Simulation summary

We ran PET-OMat-S (machine-learned potential) on zinc germanium nitride (ZnGeN<sub>2</sub>) in P2<sub>1</sub>/c, no. 14 and found that its volume is 12.4 Å³ per atom. Measurements on ZnGeN2 (Pna21) find a volume of 11.40 Å³/atom (diffraction).
When Li<sub>6</sub>AgZn in R-3m, no. 166 is calculated with PET-OMat-S (machine-learned potential), the volume is 16.6 Å³ per atom.